CdHgO2 (P4/mmm), +1.5% biaxial strain in the (001) plane | PBE | cell volume per atom 14.5 Å^3/atom; vs measured: unstrained CdHgO2 (C2/m): volume = 15.04 Å³/atom (diffraction)
Hf2 N2 S1 (#194) | r2SCAN | cell volume per atom 14.2 Å^3/atom
ordered Sn$_{0.5}$Ge$_{0.5}$ (#51), [100] axis strained uniaxially by +1.6% | GFN1-xTB (tight binding) | cell volume per atom 28.4 Å^3/atom
Ge1 N8 Pb3 Si2 (#6) | PET-MAD-S 1.6 (machine-learned potential) | cell volume per atom 14.2 Å^3/atom
Co2 Fe3 V3 (#115) | PBEsol | cell volume per atom 11.4 Å^3/atom
Cu1 Ni1 (#187) | PBEsol | cell volume per atom 10.8 Å^3/atom
Cu1 H12 N2 O6 Sn1 (#2), +1.5% (100) biaxial strain | rev-vdW-DF2 | cell volume per atom 7.9 Å^3/atom; vs measured: unstrained Cu1 H12 N2 O6 Sn1 (P-1): volume = 7.88 Å³/atom (diffraction)
Al1 Zr1 (#123), [001] axis strained uniaxially by +1.6% | EAM (force field) | cell volume per atom 21.0 Å^3/atom
hexagonal diamond Sn (#194) | MACE-MPA-0 (machine-learned potential) | cell volume per atom 35.6 Å^3/atom; vs measured: Sn (I41/amd): volume = 27.06 Å³/atom (298 K, diffraction)
zinc blende ZnO | AM05 | cell volume per atom 11.8 Å^3/atom; vs measured: ZnO (P63mc): volume = 11.90 Å³/atom (293 K, diffraction)
cubic Laves phase Al$_2$La (#227) | PET-OMAD-S (machine-learned potential) | cell volume per atom 21.6 Å^3/atom
Ni1 Pd1 (#166) | PBE | cell volume per atom 13.3 Å^3/atom
Fe3 Mn3 Ni2 (#99) | PBEsol (remark: doubtful) | cell volume per atom 10.4 Å^3/atom
La2 Sb1 (#139), -2% (001) biaxial strain | PET-OMat-S (machine-learned potential) | cell volume per atom 32.1 Å^3/atom; vs measured: unstrained La2 Sb1 (I4/mmm): volume = 32.32 Å³/atom (diffraction)
MgZnO2 (P3m1), at 3 GPa | PBEsol+U | cell volume per atom 11.6 Å^3/atom
Sr2Hf7O16 (R-3) | MACE-MPA-0 (machine-learned potential) | cell volume per atom 12.7 Å^3/atom
Y2OTe2 (P-6m2), -1% uniaxial strain along [0001] | AM05 | cell volume per atom 26.7 Å^3/atom
Al3 Mo5 (#140) | PBE | cell volume per atom 15.4 Å^3/atom
CuPt-type In$_{0.5}$Al$_{0.5}$P, -3% (0001) biaxial strain | PET-OMAD-S (machine-learned potential) | cell volume per atom 21.9 Å^3/atom
B2 BeNi | r2SCAN | cell volume per atom 8.7 Å^3/atom
PbGeSSe (Pmm2) | PBE | cell volume per atom 26.7 Å^3/atom
Bi3 In3 Sb1 Tl1 (#38), -1.5% (001) biaxial strain | PBE | cell volume per atom 30.6 Å^3/atom
ZrTa2Nb3N6 (Cm), -0.75% uniaxial strain along [001] | PBEsol | cell volume per atom 10.6 Å^3/atom
ordered Ta$_{0.75}$Nb$_{0.25}$N (#15) | r2SCAN | cell volume per atom 10.7 Å^3/atom
BN (Fmm2), +4.5% biaxial strain in the (010) plane | LDA | cell volume per atom 9.5 Å^3/atom; vs measured: unstrained BN (F-43m): volume = 5.91 Å³/atom (diffraction)
O5 Ta2 (#12) | PBE | cell volume per atom 18.6 Å^3/atom; vs measured: O5 Ta2 (Pmmm): volume = 12.73 Å³/atom (diffraction)
B2 N1 P1 (#156), at 6 gigapascals | PBE+D3(BJ) | cell volume per atom 9.0 Å^3/atom
Al1 In1 O6 Zn3 (#160), at 10 gigapascals | PET-OMat-S (machine-learned potential) | cell volume per atom 11.6 Å^3/atom
Al1 As1 Ga3 P3 (#160), +3% (0001) biaxial strain | GFN1-xTB (tight binding) | cell volume per atom 23.4 Å^3/atom
TiS2 (I-42d), at 1.5 GPa | PET-OMat-S+D3(BJ) (machine-learned potential) | cell volume per atom 22.1 Å^3/atom; vs measured: TiS2 (C2/m) at ambient pressure: volume = 39.12 Å³/atom (diffraction)
I8 Pb3 Sn1 (#156) | optB88-vdW | cell volume per atom 42.6 Å^3/atom
Eu1 Ge1 N2 (#156), [1-100] axis strained uniaxially by +2.4% | PBEsol | cell volume per atom 15.5 Å^3/atom